{"compound": "GeS2", "space_group": "Fdd2", "experiment": "volume 24.82 Å³/atom (diffraction)", "method": "DFT (PBEsol)", "cell volume per atom [Å^3/atom]": 27.5}
{"compound": "GeLaZn", "space_group": "P4/nmm", "method": "DFT (PBEsol)", "K0 [GPa]": 51}
{"compound": "C3NbTa2W3", "space_group": "P3m1", "method": "DFT (PBEsol)", "bulk resistivity at room temperature [uOhm cm]": 11.7}
{"compound": "ordered Hf0.25Ti0.75Se2", "space_group": "P1", "method": "B1WC", "remark": "doubtful: it includes the strain energy of another functional's geometry", "energy of mixing ΔE_mix (reference states: HfSe2 and TiSe2, both in space group P21/c) [meV per atom]": 10.54}
{"compound": "AgNaCdSiS4", "space_group": "I-4", "method": "HSE06 hybrid DFT", "CBM effective mass [m_e]": 0.26}
{"compound": "ordered ZrTe0.75Se0.25", "space_group": "I4mm", "method": "SevenNet-l3i5 (machine-learned potential)", "transverse sound velocity vt of the polycrystalline aggregate [km/s]": 1.735, "ΘD (elastic) [K]": 192.8}
{"compound": "AuCaGe2Pt", "space_group": "I-4m2", "method": "PET-OMAD-S (machine-learned potential)", "lowest zone-center optical phonon frequency (negative if imaginary) [cm⁻¹]": 16.59}
{"compound": "MgBeZn2S4", "space_group": "R3m", "method": "r2SCAN meta-GGA", "cell volume per atom [Å^3/atom]": 19.0}
{"compound": "Y2NiP", "space_group": "Amm2", "method": "HSE06 hybrid DFT", "remark": "doubtful: it includes the strain energy of another functional's geometry", "enthalpy of formation [eV/atom]": -1.10}
{"compound": "PtAg2Cu4", "space_group": "I4/mmm", "method": "rMS-RPBEl", "enthalpy of formation [eV/atom]": 0.12}
{"compound": "Ba2O3Sr", "space_group": "Cmcm", "system": "at 3 GPa", "method": "HSE06 hybrid DFT", "computed band gap [eV]": 3.99}
{"compound": "Hf3N4", "space_group": "C2/m", "system": "-2.25% biaxial strain in the (001) plane, other dimensions held", "experiment": "Hf3N4 (amorphous): static permittivity 30 (film, grown by atomic layer deposition)", "method": "DFT (PBEsol)", "remark": "doubtful", "static εr": 37.0}
{"compound": "AuNb3", "space_group": "Pm-3n", "experiment": "Debye temperature 280 K (A15, calorimetric)", "method": "DFT (PBEsol)", "highest zone-center phonon frequency of the computed cell [cm⁻¹]": 232.3, "ν (Hill average)": 0.345, "longitudinal wave velocity of the polycrystalline aggregate [km/s]": 5.085, "transverse sound velocity vt of the polycrystalline aggregate [km/s]": 2.476, "ΘD (elastic) [K]": 320.3}
{"compound": "LaAuZn3", "space_group": "I4mm", "method": "r2SCAN meta-GGA", "enthalpy of formation [eV/atom]": -0.50}
{"compound": "TiPtAg", "space_group": "I4mm", "method": "DFT-LDA", "cell volume per atom [Å^3/atom]": 15.4}
{"compound": "AgCuHfIn", "space_group": "F-43m", "method": "PET-MAD-S 1.6 (machine-learned potential)", "GH [GPa]": 38.50, "E_VRH [GPa]": 103.8, "C11 [GPa]": 141.1, "C12 [GPa]": 100.3, "C44 [GPa]": 58.85, "ν (Hill average)": 0.348}